Calculated properties

* Ta₈Ag in No. 139, In dopant on an Ag site, 1 of 5 replaced: DFT-r2SCAN lattice parameter a 9.715 Å, unit-cell parameter c 3.439 Å, avg. dopant–NN distance (14 neighbors) 3.081 Å, relative change in mean atomic volume 0.474 %
* Zr₂Rh₂In in No. 127, neutral In-on-Rh antisite defect, 30 atoms/cell: DFT-r2SCAN N(E) within ~0.4 eV of EF 0.572 states/eV per atom
* MgCd₃S₃Se(112̄0) slab in No. 156, 4.1 Å thick: DFT-HSE06 E_vac − E_VBM 6.80 eV
* TaRh5Ga4 in P4/mmm: DFT-PBEsol lowest zone-centre optic mode frequency (negative when imaginary) 54.99 cm-1
* ordered HgS₀.₅Se₀.₅ in No. 122, neutral missing Hg atom, 32 atoms/cell: DFT-r2SCAN average nearest-neighbor outward relaxation at the defect site -0.215 Å, max. displacement of host atoms 0.292 Å
* ZnHg₂BiI₃ in No. 6: DFT-r2SCAN mean atomic volume 40.9 Å3/atom
* Sc₆SeS₅(0 1 0) slab in No. 12, 16.5 Å thick: DFT-HSE06 N(E) within ~0.2 eV of EF 0.255 states/eV per atom
* Ca₂Au₆Sb in No. 164: DFT-HSE06 calculated energy gap 0.00 eV
* AgCNS in Pnnm, Se substituting for N, 1 in 8: TM net spin magnetic moment per cell 1 Bohr magnetons, largest local magnetic moment (spin contribution) 0.324 Bohr magnetons
* hcp cobalt(0001) slab in No. 194, 9.9 Å thick: DFT-r2SCAN work function Φ 4.99 eV [experimental value: work function = 5.2 eV (single crystal, (0001) face, angle-resolved photoemission)]
* MgTiAu₄(0 1 0) slab in No. 65, 4.3 Å thick: DFT-PBEsol work function Φ 4.98 eV
* B2 CoFe in Pm-3m, As substituting for Fe, 1 in 16: DFT-r2SCAN lattice parameter a 2.843 Å, avg. dopant–NN distance (8 neighbors) 2.481 Å, relative change in mean atomic volume 0.535 %
* Fe₂CoNi₄ in No. 160: DFT-r2SCAN mean atomic volume 10.9 Å3/atom
* ordered AlP₀.₇₅As₀.₂₅ in No. 38, neutral missing P atom (site 2 of 4), 32 atoms/cell: DFT-PBEsol (remark: doubtful) net spin magnetic moment per cell 0.333 Bohr magnetons, largest local magnetic moment (spin contribution) 0.031 Bohr magnetons
* uranyl metaborate, sheet: DFT-HSE06 E_vac − E_VBM 9.30 eV
* LiBeN(0 0 1) slab in No. 14, 9.4 Å thick: DFT-r2SCAN EA 3.09 eV
* Mg₂HfZn₃ in No. 123: DFT-PBEsol ΔEf -0.13 eV per atom
* Mg₂ScPd in No. 63: TM N(E) within ~0.4 eV of EF 0.636 states/eV per atom
* LaIn₃Bi₂ in No. 15: PET-OMat-S (machine-learned potential) bulk modulus B0 41 GPa
* Rb₂AgPS₄ in No. 2, neutral missing S atom (site 2 of 4), 32 atoms/cell: optB88-vdW calculated largest energy gap near the Fermi level 2.328 eV, calculated energy separation between the highest filled and lowest empty states 2.328 eV [experimental value: undoped Rb2AgPS4 (P-1): band gap = 2.6 eV (298 K, diffuse reflectance)]
* MgLa₇ in No. 225, neutral Mg-on-La antisite defect (next to 12 La), 32 atoms/cell: DFT-r2SCAN N(E) within ~0.4 eV of EF 1.264 states/eV per atom
* Co₃Ni in No. 139: TASK N(E) within ~0.4 eV of EF 0.821 states/eV per atom, spin polarization near EF -72.28 %, largest local magnetic moment (spin contribution) 1.942 Bohr magnetons
* ordered Cs₀.₄Li₀.₆Br in No. 12, Te dopant on a Br site (4-fold site), 1 of 15 replaced: DFT-HSE06 calculated largest energy gap near the Fermi level 2.534 eV, calculated energy separation between the highest filled and lowest empty states 1.611 eV, net spin magnetic moment per cell 1 Bohr magnetons, largest local magnetic moment (spin contribution) 0.462 Bohr magnetons
* Y₃Ni₂AuIn₃(101̄0) slab in No. 189, 13.0 Å thick: DFT-HSE06 work function Φ 3.48 eV